Calculated properties

crystal	space group	case	functional	volume [Å³ per atom]	experiment
Co2PdFe	#11	(001) biaxial strain, ε = -2.25%	MACE-MPA-0 (machine-learned potential)	12.4	-
Cs2KSbI6	#225	-	r2SCAN	50.9	-
ScLuO3	#156	-	SevenNet-l3i5+D3(BJ) (machine-learned potential)	11.7	-
CsPbI2Br perovskite	#123	-	r2SCAN	48.0	CsPbI2Br (P21/m): volume = 48.16 Å³/atom (295 K, diffraction)